hexagonal Al6 Co1 Rh1 [P-6m2], Zn-on-Al substitution (next to 3 Rh), 1 in 24; DFT (PBE); unit-cell edge length a: 4.222 Å; length of lattice vector c: 7.681 Å; average distance from the impurity site to the 3 nearest atoms: 2.492 Å; relative change in mean atomic volume: -0.027 %
TiS [P-6m2], (11-20) surface, 11.4 Å film; DFT (PBE); mean distance to the closest neighbouring atom: 2.446 Å; film thickness (nucleus to nucleus): 10.19 Å; separation of the closest pair of atoms: 2.398 Å
hcp Al [P63/mmc]; DFT (PBE); volume: 16.6 Å³ per atom; vs experimental value: Al (Fm-3m): volume = 16.41 Å³/atom (diffraction)
TiSiC2 [P3m1], (11-20) surface, 4.9 Å film; DFT (PBE); VBM depth below vacuum: 4.22 eV
TlBiSe2 [R-3m], under +2% of biaxial strain in the (0001) plane (on the ordered crystal's own axes); DFT (PBEsol); unit-cell edge length a: 4.322 Å; length of lattice vector c: 21.81 Å; vs experimental value: unstrained TlBiSe2 (rhombohedral, R-3m): a = 4.24, c = 22.33 Å (hexagonal axes)
cubic Co [Fm-3m], (111) face, 10.1 Å film; RPBE; net spin moment: 1.71 μ_B/atom
hexagonal C2 Si1 Zr1 [P6_3mc], (10-10) face, 5.7 Å film; DFT (r2SCAN); mean distance to the closest neighbouring atom: 1.899 Å; film thickness (nucleus to nucleus): 5.270 Å; separation of the closest pair of atoms: 1.797 Å
rhombohedral Ga2 Li3 [R-3m], neutral interstitial C, 35-atom cell, Ga-rich; PET-OMAD-S (machine-learned potential); energy of formation: 2.64 eV
cubic ordered BeTe0.75Se0.25 [P-43m], Bi-on-Te substitution, 1 in 12; DFT (LDA) (remark: doubtful: it includes the strain energy of another functional's geometry); energy of substitution: 2.30 eV
rock-salt BaO [Fm-3m], (001) surface, 13.7 Å film; WC (remark: doubtful: it includes the strain energy of another functional's geometry); surface energy σ: 0.37 J/m2
Fe [Fm-3m], (001) surface, 9.1 Å film; DFT (PBE) (remark: doubtful); calculated band gap: 0.00 eV; vs experimental value: bulk Fe (Im-3m): band gap = 0 eV (a metal, no gap)
rhombohedral LaCoO3, neutral Co monovacancy, 40-atom cell; DFT (PBE); mean outward relaxation of the nearest neighbours around the defect: 0.094 Å; largest atomic shift in the host crystal: 0.214 Å
HfVO4 [P21], (001) surface, 9.9 Å film; vdW-DF-cx (remark: doubtful: it includes the strain energy of another functional's geometry); surface energy σ: 2.75 J/m2
CrSiTe3, neutral Cr-on-Si antisite in a sheet, 30-atom cell; DFT (PBEsol) (remark: doubtful); electron affinity: 4.77 eV
monoclinic Ga3 N8 Nb3 [Pm], Sn-on-Ga substitution (site 2 of 3), 1 in 6; DFT (r2SCAN) (remark: doubtful: it includes the strain energy of another functional's geometry); energy of substitution: 1.69 eV
trigonal Mo1 S4 V1 [P-3m1], Br-on-S substitution (site 4 of 4), 12.5% Br; r2SCAN+D3(BJ); DOS within ~0.4 eV of E_F: 0.325 states/eV per atom; spin polarization around the Fermi energy: -22.27 %; total spin magnetic moment of the cell: 1.876 Bohr magnetons; largest local spin magnetic moment μ_spin: 0.845 Bohr magnetons
Mo3InTe3 [P63/m], (0001) surface, 9.2 Å film; DFT (r2SCAN); electron affinity: 4.44 eV
α-quartz GeO2 [P3221], neutral Ge vacancy, 27-atom cell; HSE06@PBE (remark: doubtful); calculated largest gap near E_F: 2.113 eV; vs experimental value: undoped GeO2 (hexagonal, quartz type, P3121): band gap = 6.6 eV
tetragonal H1 Nb1 [I4/mmm]; DFT (PBE); DOS within ~0.2 eV of E_F: 0.530 states/eV per atom; Fermi velocity averaged over the Fermi surface: 4.762 10⁵ m/s
tetragonal H4 Li2 Pd1 [I4/mmm], neutral H monovacancy, 28-atom cell; hybrid DFT (HSE06); calculated largest gap near E_F: 1.214 eV; calculated E_LUMO − E_HOMO: 0.289 eV; total spin magnetic moment of the cell: 0.999 Bohr magnetons; largest local spin magnetic moment μ_spin: 0.378 Bohr magnetons
poitevinite (H2CuSO5), 2D sheet, 1 layer; PBE+D3(BJ) (remark: doubtful); direction-averaged hole mass m_h (harmonic mean): 1.837 m₀
cubic Ca1 F1 H1 [F-43m], (110) face, 5.8 Å film; DFT (PBE); film thickness (nucleus to nucleus): 4.039 Å; separation of the closest pair of atoms: 2.246 Å
orthorhombic Co1 Mg1 O2 [Pmn2_1], (100) face, 6.6 Å film; PBE0 (remark: not the ground state); largest local spin magnetic moment μ_spin: 2.475 Bohr magnetons
rhombohedral Cd1 Pb3 Te4 [R-3m]; MACE-MPA-0 (machine-learned potential); ΔE_f: -0.40 eV per atom
hexagonal Mo1 S2 Se2 V1 [P-6m2], Cl-on-S substitution, 12.5% Cl; PBE+D3(BJ); unit-cell edge length a: 3.209 Å; length of lattice vector c: 12.17 Å; average distance from the impurity site to the 3 nearest atoms: 2.443 Å; relative change in mean atomic volume: 0.783 %
rhombohedral ordered In0.6Al0.4P0.4As0.6 [R3m]; DFT (PBEsol); ΔE_f: -0.30 eV per atom
Ge1 Se1 Sn2 Te5, 2D sheet; DFT (PBEsol); ΔE_f: -0.02 eV per atom
B1 ZnO, (110) face, 15.1 Å film; hybrid DFT (HSE06); electron affinity: 4.50 eV; vs experimental value: ZnO (wurtzite, P63mc): electron affinity = 4.35 eV
trigonal C1 Nb2 [P-3m1], (11-20) face, 7.8 Å film; DFT (PBE); work function φ: 3.37 eV
MgGeCS [Pmm2], neutral S-on-Ge antisite, 32-atom cell; PBE0@PBE; calculated largest gap near E_F: 1.827 eV; calculated E_LUMO − E_HOMO: 1.827 eV
tetragonal Ag1 Se1 Te2 [I4/mmm], (100) face, 11.7 Å film; DFT (PBE); mean distance to the closest neighbouring atom: 2.840 Å; film thickness (nucleus to nucleus): 9.650 Å; separation of the closest pair of atoms: 2.768 Å
cubic K1 Pb2 [Fd-3m]; DFT (PBE); ΔE_f: -0.16 eV per atom